| formula | symmetry | method | result | expt. |
|---|---|---|---|---|
| Sr2LuMn2FeO9 | P-3c1 | r2SCAN+U | computed direct band gap 1.34 eV | - |
| Cs2SbH | Cmcm | r2SCAN+rVV10 | computed direct band gap 1.09 eV | - |
| Al2GeSiTe6 | P1 | r2SCAN+rVV10 | computed direct band gap 1.54 eV | - |
| Ba5Sb3 | P6_3/mcm | HSE06 | computed direct band gap 0.55 eV | - |
| SrBr2 | P4_2/mnm | HSE06 | computed direct band gap 5.62 eV | - |
| Ca4NiO5 | Pmn2_1 | r2SCAN+U | computed direct band gap 3.20 eV | - |
| ZrO2 | Cmcm | HSE06 | computed direct band gap 4.67 eV; computed band gap including spin-orbit coupling 4.67 eV | ZrO2 (monoclinic, P21/c): smallest direct gap 5.3 eV (electron energy loss spectroscopy); ZrO2 (phase not stated): band gap 5.8 eV (gate oxide) |
| ZnSc2GeO6 | P-1 | r2SCAN+U | computed direct band gap 4.22 eV | - |
| FeInHf2O6 | P21/c | r2SCAN+U | computed direct band gap 0.82 eV | - |
| Li2CuNbS4 | I-4 | HSE06 | computed direct band gap 2.21 eV | - |
| Mn3AlAs3 | C222_1 | r2SCAN+rVV10 | computed direct band gap 0.65 eV | - |
| Mg2IrO4 | Cmmm | r²SCAN | computed direct band gap 0.31 eV | - |